First-principles data

Within DFT-HSE06, HfTi₂ZrN₄ (space group P3m1) (remark: doubtful: it includes the strain energy of another functional's geometry) is found to have a ΔEf of -1.7 eV per atom.
Within TM, LaAlSe2 (space group Pmn21) is found to have a ΔEf of -1.4 eV per atom.
ordered Ti₅Al₀.₅Ga₀.₅ (space group C2/m) was studied in TM, where its ΔEf equals -0.2 eV per atom.
Within PET-OMat-S (machine-learned potential), HfPd (space group Cmcm) is found to have a ΔEf of -0.7 eV per atom. In experiments on it, the formation enthalpy is -134.8 kJ/mol (high-temperature mixing calorimetry at 1400 K).
Within DFT (LDA), KSrBi (space group F-43m) is found to have a ΔEf of -0.7 eV per atom.
Within rSCAN, Ni2AuAl (space group P4/mmm) is found to have a ΔEf of -0.4 eV per atom.
Mn₃HgTe₄ (space group P1) was studied in DFT-r2SCAN, where its ΔEf equals -0.5 eV per atom.
MoNbCN (space group P2₁/m) was studied in DFT (LDA) (remark: doubtful: it includes the strain energy of another functional's geometry), where its ΔEf equals -0.6 eV per atom.
Within PET-OMat-S (machine-learned potential), Li₂Na₂ZrS₃Se (space group P1) is found to have a ΔEf of -1.2 eV per atom.
Within MACE-MPA-0 (machine-learned potential), Ta₅Pt (space group Cmmm) is found to have a ΔEf of -0.2 eV per atom.
Within BEEF-vdW, TeAsF (space group P3m1) is found to have a ΔEf of -0.9 eV per atom.
Within RPA@r2SCAN, Ca₃ZnO₄ (space group Pm) is found to have a ΔEf of -2.7 eV per atom.